Calculated properties

With r2SCAN+rVV10, we obtain for Zn3Ga2Se6 (#5) a theoretical band gap of 1.7 eV.

With HSE06 hybrid DFT, we obtain for β-Li3Sb a theoretical band gap of 1.2 eV. In the lab, it shows a band gap of 1.25 eV (β).

Calculations on Ta3SI4Cl3 (#156) (start: r²SCAN) with GW (G0W0@r2SCAN) yield a theoretical band gap of 1.7 eV.

Calculations on monoclinic CaGa2O4 with HSE06 hybrid DFT yield a theoretical band gap of 4.9 eV.

With r2SCAN+rVV10, we obtain for CsHg(NO3)Cl2 (#194) a theoretical band gap of 3.6 eV. When it is measured, the band gap is 3.1 eV.

Calculations on Cu2InBS4 (I-42m) with an optimally tuned hybrid with spin-orbit coupling yield a theoretical band gap of 1.6 eV.

Calculations on Sr5Bi2O2 (#123) with r2SCAN+rVV10 yield a theoretical band gap of 1.0 eV.

With HSE06 hybrid DFT, we obtain for Ag3ZnF6 (#14) a theoretical band gap of 1.6 eV.

With r2SCANh, we obtain for ordered ZnGe0.5Si0.5As0.125P1.875 (#1) a theoretical band gap of 1.9 eV.

Calculations on Fe3Pd8 (#65) with r2SCAN meta-GGA yield a theoretical band gap of 0.0 eV.

With HSE06 hybrid DFT, we obtain for CuSeCN (#160) a theoretical band gap of 3.1 eV.

Calculations on half-Heusler HfNiSn (F-43m) with r2SCAN meta-GGA yield a theoretical band gap of 0.5 eV. When it is measured, the band gap is 0.49 eV (roughly, above 200 K, from the activation of conduction, on a single crystal).